Simulation summary

At the hybrid DFT (HSE06) level, Hf6ZrTiP2 (P4/mmm) shows a V/N of 22.6 Å3/atom.
At the DFT-PBEsol level, PrVOSe₂ (C2/m, no. 12) (-1.5% biaxial strain parallel to (001)) shows a magnetization M of 0.80 μ_B/atom.
At the PET-OMat-S (machine-learned potential) level, Hf₅Ti₃W₆ (Pm, no. 6) shows a polycrystalline shear modulus in the Voigt-Reuss-Hill approximation of 36.20 GPa, an isotropic Young's modulus in the Voigt–Reuss–Hill (VRH) scheme of 100.6 GPa, an isotropic Poisson ratio (VRH) of 0.389, an isotropic aggregate V_P of 3.761 km/s, a transverse sound velocity v_t of the polycrystalline aggregate of 1.601 km/s and a Θ_D (elastic) of 205.7 K.
According to optPBE-vdW, Cu₆Hf₂TaAs₆ (P-31m, no. 162) (-3% biaxial strain parallel to (11-20)) has a V/N of 16.9 Å3/atom.
According to hybrid DFT (HSE06), Ca₂ScAg₄Ge₃ (P-4m2, no. 115) has a ΔH_f of -0.32 eV/atom.
According to rev-vdW-DF2, Co₂Se (Cmcm, no. 63) has a magnetization M of 0.67 μ_B/atom.
At the WC level, CoAgSn₂ (P-3m1, no. 164) shows a computed bandgap energy of 0.00 eV.
According to hybrid DFT (HSE06), Au₄MnS₄ (I-42m, no. 121) has a DOS within ~0.2 eV of E_F of 0.418 states/eV per atom, a DOS spin polarization near E_F of 31.36 % and a largest on-site spin moment of 4.330 μ_B.
At the DFT (r2SCAN) level, W₄CuAgGa₂ (Pm, no. 6) shows a unit-cell parameter a of 4.381 Å, a lattice parameter b of 3.175 Å, a cell parameter along the c axis of 8.905 Å, a theoretical density of 14.03 g/cm³, a mean NN distance of 2.657 Å and a lattice parameter β (conventional cell) of 91.61 degrees.
According to PET-OMat-S (machine-learned potential), ScFeO₃ (R-3c, no. 167) has a V/N of 11.0 Å3/atom.
According to DFT (LDA), InAl₂AsSb₂ (Cm, no. 8) has a ΔH_f of -0.21 eV/atom.
At the hybrid DFT (HSE06) level, sulfur (Pm-3m, no. 221) (at 1.5 GPa) shows a V/N of 16.0 Å3/atom. When S (Fddd) at ambient pressure is measured, the volume is 25.52 Å³/atom (diffraction).
According to DFT-PBEsol, PbHgSSe (P3m1, no. 156) has a unit-cell parameter a of 4.203 Å, a cell parameter along the c axis of 8.134 Å, a theoretical density of 6.923 g/cm³ and a mean NN distance of 2.668 Å.
According to DFT (LDA), krypton (P6₃/mmc, no. 194) has a V/N of 37.8 Å3/atom.
According to DFT-PBEsol, Ag₃BrI₂ (Imm2, no. 44) has a unit-cell parameter a of 4.504 Å, a lattice parameter b of 13.49 Å, a cell parameter along the c axis of 6.304 Å, a theoretical density of 5.699 g/cm³ and a mean NN distance of 2.716 Å.
At the DFT (r2SCAN) level, AgBGe₄N₄ (P-43m, no. 215) shows an electron band mass of 0.54 m0.
According to DFT-PBEsol, CaIn₂SiO₆ (Cc, no. 9) has an electron band mass of 0.34 m0.
According to PBEsol+DMFT, Ni3Pt (P63/mmc) (on the lattice of Ni3Fe) has a computed bandgap energy of 0.00 eV.
According to evGW@r2SCAN, Cd6S2Se3Te (Cm) has a computed direct band gap of 1.390 eV.
According to hybrid DFT (HSE06), Cd₃Hg₃Se₂Te₄ (Cm, no. 8) has a computed bandgap energy of 0.62 eV.
According to r2SCAN+D3(BJ), InSH (Pm, no. 6) (uniaxially strained by -2% along [001]) has a strain energy E_s of 1.809 meV per atom and an axial stress under uniaxial loading (tensile positive) of -1.218 GPa.
According to AM05, double perovskite strontium aluminum niobate (+1.5% biaxial strain parallel to (001)) (remark: doubtful) has a hole effective mass m_h* harmonically averaged over directions of 1.166 m0.
At the PET-OMat-S (machine-learned potential) level, ScCoTiSi₂ (C2/m, no. 12) shows a V/N of 15.0 Å3/atom.
According to rVV10, C18H4F4N4S4 (P-1) has a V/N of 12.0 Å3/atom. Experiment gives it a volume of 12.15 Å³/atom (93 K, diffraction).